Computed values

| compound | symmetry | case | method | remark | result | experimental value |
|---|---|---|---|---|---|---|
| HfGeSi₄N₈ | Pm, #6 | +1.2% biaxial strain in the (001) plane | PBE | - | mean electron effective mass 0.91 m_e | - |
| L10 NiCu | - | -2.4% biaxial strain in the (001) plane | LDA | - | mean Fermi velocity 3.269 10⁵ m/s; energy relative to the unstrained cell 9.703 meV/atom; mean in-plane stress, positive in tension -6.884 GPa | - |
| Ti₂Pt₂SiGe | P-4m2, #115 | - | PBEsol | - | elastic Debye temperature 348.4 K | - |
| Hf2CrN3 | P-3m1 | +3% biaxial strain in the (0001) plane | PBE | doubtful | spin polarisation near the Fermi level -3.14 % | - |
| KI₃ | I4/mmm, #139 | - | PBEsol+D3(BJ) | doubtful: it includes the strain energy of another functional's geometry | formation energy -1.10 eV/atom | KI3 (phase not stated): formation enthalpy = -320.7 kJ/mol (298 K) |
| ordered MoS₁.₅Se₀.₅ | P3m1, #156 | +1% uniaxial strain along [1-100], other dimensions held | GW (G₀W₀@PBE) | doubtful | calculated band gap 1.12 eV | MoS1.5Se0.5 (alloy, P63/mmc): optical gap = 1.79 eV (1 layer, photoluminescence) |
| TiPt₇Si₅Ge₃ | Pm, #6 | +2.25% uniaxial strain along [100] | PBE | - | calculated band gap 0.00 eV | - |
| WC-type NbN | P-6m2 | on the lattice of WN | PBE | - | elastic constant C33 824.8 GPa; elastic constant C44 251.6 GPa | - |
| marcasite-type OsSb₂ | - | - | PBEsol | - | lattice constant a 5.955 Å; lattice constant b 6.688 Å; lattice constant c 3.204 Å; density 11.29 g/cm³; mean distance to the nearest neighbour 2.624 Å | a = 5.941, b = 6.687, c = 3.211 Å (diffraction, on the paper's own axes), density = 11.291 g/cm³ (loellingite) |
| PbF₄ | I4/mmm, #139 | - | MACE-MPA-0+D3(BJ) (machine-learned potential) | - | volume 16.1 Å³/atom | volume = 14.48 Å³/atom (diffraction) |
| Zr₃Si₂ | P4/mbm, #127 | - | r²SCAN | - | density of states within about 0.2 eV of the Fermi level 0.714 states/eV per atom | - |
| AsF5 | I4/m | - | LDA | - | calculated band gap 3.49 eV | - |
| AlGaO₃ | R3c, #161 | - | PBEsol | - | mean electron effective mass 0.33 m_e | - |
| CdI2-type SnSe₂ | - | - | PBE+D3(BJ) | - | lowest optical phonon at the zone centre (negative if imaginary) 123.4 cm⁻¹ | - |
| Ag₂CO₃ | C2/m, #12 | - | PBE | - | calculated band gap 0.48 eV | Ag2CO3 (P21/m): optical gap = 2.36 eV (from a Tauc plot for an indirect gap, at an unstated temperature, by diffuse reflectance, on a powder) |
| KLaZr₂O₆ | Pmm2, #25 | - | PBE | - | formation energy -3.22 eV/atom | - |
| Cu₂InAlO₄ | P-6m2, #187 | +2% uniaxial strain along [0001], other dimensions held | PBEsol | - | calculated band gap 0.34 eV | - |
| TaWN₂ | Pmm2, #25 | -1.5% biaxial strain in the (001) plane | PBE | - | volume 10.4 Å³/atom | - |
| NbMoCo₆ | P4/mmm, #123 | - | PET-OMat-S (machine-learned potential) | - | shear modulus (Hill average) 116.9 GPa; Young's modulus (Hill average) 296.8 GPa; elastic constant C11 319.1 GPa; elastic constant C12 165.1 GPa; elastic constant C13 161.5 GPa; elastic constant C33 321.3 GPa | - |
| Sr₂FeVO₆ | P4/mmm, #123 | - | PBE | doubtful: it includes the strain energy of another functional's geometry | formation energy -2.38 eV/atom | - |
| CoGe₂ | Cmce, #64 | - | AM05 | - | calculated band gap 0.00 eV | CoGe2 (phase not stated): band gap = 0 eV (metallic, no gap) |
| WTe₃O₁₂ | Pm, #6 | on the lattice of WMo3O12 | rev-vdW-DF2 | doubtful | density of states within about 0.4 eV of the Fermi level 0.267 states/eV per atom | - |
| Ta₂NbN₃ | P-3m1, #164 | - | r²SCAN | - | density of states within about 0.4 eV of the Fermi level 0.252 states/eV per atom | - |
| ordered In₀.₅Ga₀.₅P | Pmn2₁, #31 | - | PBE | - | longest distance from In to its first shell of neighbours 2.579 Å | - |